DFT results

With RPBE, we obtain for hollandite KRu<sub>4</sub>O<sub>8</sub> (compare: elements) a V<sub>RPBE</sub> of 12.43 Å³ per atom, a RPBE enthalpy of formation ΔH<sub>f</sub> at 0 K of -0.915 eV per atom and a largest magnetic moment on any atom in GGA-RPBE of 0.00 μB. When it is measured, the volume is 11.72 Å³/atom (diffraction). With RPBE, we obtain for phoenicochroite (Pb<sub>2</sub>CrO<sub>5</sub>) (compare: mixture) a V<sub>RPBE</sub> of 18.60 Å³ per atom and a RPBE enthalpy of formation ΔH<sub>f</sub> at 0 K of -1.496 eV per atom. Measurements on Pb2CrO5 (C2/m) find a volume of 16.03 Å³/atom (diffraction) and a formation enthalpy of -1172 kJ/mol (298.15 K, acid solution calorimetry). With RPBE, we obtain for Ca<sub>3</sub>YZn<sub>4</sub> [P4/mmm] (compare: mixture) a V<sub>RPBE</sub> of 25.59 Å³ per atom and a RPBE enthalpy of formation ΔH<sub>f</sub> at 0 K of -0.268 eV per atom. Calculations on CaPd<sub>4</sub>Te<sub>2</sub> [P4<sub>2</sub>/mnm] (compare: mixture) with RPBE yield a V<sub>RPBE</sub> of 20.87 Å³ per atom and a RPBE enthalpy of formation ΔH<sub>f</sub> at 0 K of -0.599 eV per atom. With RPBE, we obtain for In3Se4 [R-3m] (compare: mixture) a V<sub>RPBE</sub> of 31.15 Å³ per atom and a RPBE enthalpy of formation ΔH<sub>f</sub> at 0 K of -0.448 eV per atom. With RPBE, we obtain for TiSn<sub>2</sub>O<sub>4</sub> [P4<sub>2</sub>/mbc] (compare: mixture) a V<sub>RPBE</sub> of 16.55 Å³ per atom and a RPBE enthalpy of formation ΔH<sub>f</sub> at 0 K of -1.886 eV per atom. Calculations on Ni<sub>4</sub>Sb<sub>3</sub>Te<sub>5</sub> [R3] (compare: mixture) with RPBE yield a V<sub>RPBE</sub> of 22.27 Å³ per atom and a RPBE enthalpy of formation ΔH<sub>f</sub> at 0 K of -0.151 eV per atom. With RPBE, we obtain for HoFe2Ge2 [#139] (compare: elements) (remark: 4f levels left out) a V<sub>RPBE</sub> of 17.03 Å³ per atom and a RPBE enthalpy of formation ΔH<sub>f</sub> at 0 K of -0.418 eV per atom. Calculations on ScBC [P6<sub>3</sub>/mmc] (compare: mixture) with RPBE yield a V<sub>RPBE</sub> of 9.15 Å³ per atom and a RPBE enthalpy of formation ΔH<sub>f</sub> at 0 K of -0.532 eV per atom. Calculations on Cr3GaN [P-4m2] (compare: elements) with RPBE yield a V<sub>RPBE</sub> of 12.24 Å³ per atom, a RPBE enthalpy of formation ΔH<sub>f</sub> at 0 K of -0.182 eV per atom and a largest magnetic moment on any atom in GGA-RPBE of 1.81 μB. Calculations on MgZn3Te4 [I-42m] (compare: mixture) with RPBE yield a V<sub>RPBE</sub> of 31.96 Å³ per atom and a RPBE enthalpy of formation ΔH<sub>f</sub> at 0 K of -0.586 eV per atom.